Calculated properties

Compound  Space group  Case  Method  Remark  Result  experiment
Pd6PtFe7  #123  -  DFT-PBEsol  -  density of states N(E) averaged over approximately E_F ± 0.4 eV 0.743 states/eV per atom; spin polarization around the Fermi energy -56.57 %; largest on-site spin moment 2.901 Bohr magnetons  -
PtPdGeSi  #6  under uniaxial strain of -1.2% in the [001] direction  DFT (LDA)  -  density of states N(E) averaged over approximately E_F ± 0.4 eV 0.268 states/eV per atom  -
TiTa5C6  #12  -1.2% biaxial strain parallel to (001)  DFT-PBEsol  -  density of states N(E) averaged over approximately E_F ± 0.4 eV 0.306 states/eV per atom; energy relative to the unstrained structure 6.736 meV atom⁻¹; mean in-plane stress σ_∥ (positive = tensile) -8.372 GPa  -
WNbS3Te  #6  -1% biaxial strain parallel to (001)  PBE+D3(BJ)  doubtful  density of states N(E) averaged over approximately E_F ± 0.4 eV 0.528 states/eV per atom  -
Co8Nb3Ta  #160  -  DFT-r2SCAN  -  density of states N(E) averaged over approximately E_F ± 0.4 eV 1.381 states/eV per atom  -
TaSi3C4  #156  -  WC  -  density of states N(E) averaged over approximately E_F ± 0.4 eV 0.157 states/eV per atom  -
MoWV2S8  #25  +1.5% biaxial strain parallel to (010)  PBE+D3(BJ)  doubtful  density of states N(E) averaged over approximately E_F ± 0.4 eV 0.455 states/eV per atom  -
VMoNb2O8  #6  -  DFT-r2SCAN  -  density of states N(E) averaged over approximately E_F ± 0.4 eV 0.370 states/eV per atom; spin polarization around the Fermi energy 43.58 %; largest on-site spin moment 1.625 Bohr magnetons  -
MnPO4 (manganese(III) orthophosphate)  #63  -2% biaxial strain parallel to (001)  DFT-PBE  -  density of states N(E) averaged over approximately E_F ± 0.4 eV 0.131 states/eV per atom; spin polarization around the Fermi energy 99.85 %; largest on-site spin moment 3.665 Bohr magnetons; energy relative to the unstrained structure 7.134 meV atom⁻¹; mean in-plane stress σ_∥ (positive = tensile) -4.784 GPa  -
InB2P3  Cmcm  -  rev-vdW-DF2  -  density of states N(E) averaged over approximately E_F ± 0.4 eV 0.165 states/eV per atom  -
VW3S5Se3  #156  -  DFT-PBE  -  density of states N(E) averaged over approximately E_F ± 0.4 eV 0.148 states/eV per atom; spin polarization around the Fermi energy -21.53 %; largest on-site spin moment 0.930 Bohr magnetons  -
SnCuAg2  #6  under uniaxial strain of -1.6% in the [010] direction  DFT-PBEsol  -  density of states N(E) averaged over approximately E_F ± 0.4 eV 0.262 states/eV per atom  -
Zn17Lu2  #166  +2.4% biaxial strain parallel to (0001)  DFT-PBEsol  -  density of states N(E) averaged over approximately E_F ± 0.4 eV 0.239 states/eV per atom; energy relative to the unstrained structure 10.73 meV atom⁻¹; mean in-plane stress σ_∥ (positive = tensile) 4.537 GPa  -
MoNb3S7Se  #156  -  DFT-r2SCAN  doubtful  density of states N(E) averaged over approximately E_F ± 0.4 eV 0.519 states/eV per atom  -
Fe2Si5  P4/mmm  +3% biaxial strain in the (001) plane  DFT-PBE  -  density of states N(E) averaged over approximately E_F ± 0.4 eV 0.476 states/eV per atom; energy relative to the unstrained structure 23.48 meV atom⁻¹; mean in-plane stress σ_∥ (positive = tensile) 8.964 GPa  -
MnTe2 (manganese ditelluride)  #205  keeping the RuTe2 lattice  DFT-PBEsol  -  density of states N(E) averaged over approximately E_F ± 0.4 eV 0.920 states/eV per atom; spin polarization around the Fermi energy -35.80 %; largest on-site spin moment 2.835 Bohr magnetons  unstrained MnTe2 (Pa-3): ordered moment 4.28 μB (for Mn, at 4 K)